DFT results

Formula & Symmetry & System & Functional & Remark & Result & experimental value \\
\hline
sodium hydroselenide & R3m & - & HSE06 hybrid DFT & - & ΔEf -0.66 eV/atom & NaHSe (II, R-3m): formation enthalpy = -27.8 kcal/mol \\
BiBr6CsIn2 & R3 & - & DFT (PBEsol) & without LO-TO splitting & maximum zone-center phonon frequency (no LO-TO splitting) 144 cm-1 & - \\
Ag2CaS4Ti & I-4 & - & OFR2 & - & directionally averaged hole effective mass (harmonic mean) 1.239 m₀ & - \\
S3TeTi2 & P3m1 & - & r²SCAN-L & doubtful: it includes the strain energy of another functional's geometry & ΔEf -1.31 eV/atom & - \\
Co2MgMn & P4/mmm & ε_biax = -2.25% in the (001) plane & DFT-LDA & - & total magnetic moment per atom 0.83 μB/atom & - \\
MgInI2Cl & P4/mmm & - & r2SCAN meta-GGA & - & volume per atom 33.2 Å³/atom & - \\
N2O2Pt & R-3m & P = 1 GPa & rVV10 & doubtful: it relaxed to a cell whose proportions differ from the given one's by over 8%; without LO-TO splitting & maximum zone-center phonon frequency (no LO-TO splitting) 2415 cm-1 & - \\
AgCuMg & P4/nmm & - & r2SCAN meta-GGA & - & theoretical electronic band gap 0.00 eV & - \\
HfNiPtZn & F-43m & ε_biax = -1% in the (111) plane & r2SCAN meta-GGA & without LO-TO splitting & maximum zone-center phonon frequency (no LO-TO splitting) 176 cm-1 & - \\
Pd3In & P63/mmc & - & HSE06 hybrid DFT & - & theoretical electronic band gap 0.00 eV & - \\
Al3GaPSb3 & Cm & - & r2SCAN meta-GGA & - & volume per atom 26.9 Å³/atom & - \\
rock-salt indium(II) selenide & - & ε_biax = +2.25% in the (001) plane & HSE06 hybrid DFT & - & theoretical electronic band gap 0.00 eV & unstrained InSe (phase not stated): band gap = 1.2 eV \\
AlCu4Mg & F-43m & - & PET-OMat-S (machine-learned potential) & - & bulk modulus 110 GPa & - \\
LuPd2Ga2 & I4/mmm & - & SevenNet-l3i5 (machine-learned potential) & - & volume per atom 18.5 Å³/atom & - \\
As2BaO8Zr & C2/m & with the lattice vectors of BaTiAs2O8 & HSE12+SOC & - & theoretical smallest valence-to-conduction band gap at the same k-point 6.513 eV & - \\
BaCuGaPd & R3m & ε_biax = +1.5% in the (0001) plane & TM & - & volume per atom 23.2 Å³/atom & - \\
SrSb2Sc2O7 & R32 & - & DD-r²SCANH & - & theoretical electronic band gap 5.66 eV & - \\
germanium & - & - & r²SCAN+D3(BJ) & - & volume per atom 22.6 Å³/atom & volume = 22.63 Å³/atom (298 K, diffraction) \\
AlGa3La4 & Cm & ε_biax = +1% in the (001) plane & HSE06 hybrid DFT & - & electronic density of states near the Fermi level (within about 0.2 eV) 0.630 states/eV per atom; energy difference ΔE with respect to the unstrained lattice 1.491 meV per atom; avg. in-plane stress (+ = tension) 0.892 GPa & - \\
Rh3W & I4/mmm & P = 5 GPa & DFT (PBEsol) & without LO-TO splitting & maximum zone-center phonon frequency (no LO-TO splitting) 213 cm-1 & - \\
zinc-blende cadmium(II) selenide & F-43m & ε_biax = -1.2% in the (110) plane & PET-OMAD-S (machine-learned potential) & - & volume per atom 27.8 Å³/atom & unstrained CdSe (P63mc): volume = 28.05 Å³/atom (diffraction) \\
BiRhSe & P2_13 & - & evGW@r²SCAN & - & theoretical electronic band gap 0.92 eV & - \\
C4SiTaTi2 & P3m1 & - & HSEsol & - & bulk modulus 205 GPa & - \\
Ca2Se3 & I4_1md & - & DFT (PBEsol) & without LO-TO splitting & maximum zone-center phonon frequency (no LO-TO splitting) 225 cm-1 & - \\
AgCuTi4 & P4/mmm & - & DFT (PBEsol) & - & electronic density of states near the Fermi level (within about 0.2 eV) 0.636 states/eV per atom; Drude ħω_p (rms average over x, y and z) 3.154 eV; free-carrier plasma energy in the ab plane 3.168 eV; Drude ħω_p (c-axis component) 3.126 eV; directionally averaged resistivity–mean free path product 16.83 10⁻¹⁶ Ω m²; product of resistivity and electron mean free path in the ab plane 15.60 10⁻¹⁶ Ω m² & - \\
SeTe2 & R3m & - & r²SCAN0 & - & theoretical smallest valence-to-conduction band gap at the same k-point 1.569 eV & - \\
GeSiW6 & Pm-3 & - & r²SCAN+SOC & - & ΔEf 0.09 eV/atom & - \\
TiSnO4 & I-4m2 & - & rigid-ion Morse (force field) & - & volume per atom 12.3 Å³/atom & - \\
CuGa5Hf & P4/mmm & - & HSE06 hybrid DFT & - & frequency of the lowest Γ-point optical mode (negative values denote imaginary frequencies) 81.26 cm-1 & - \\
Ag2BaS2 & P-3m1 & - & HSE06 hybrid DFT & - & ΔEf -1.02 eV/atom & - \\
AsN2SiTi4 & P-6m2 & - & r²SCAN+SOC & - & volume per atom 12.6 Å³/atom & - \\
CsCl2 & I4/mmm & -0.5% uniaxial strain along [100] & DFT (PBEsol) & - & total (electronic + ionic) dielectric constant 9.2 & - \\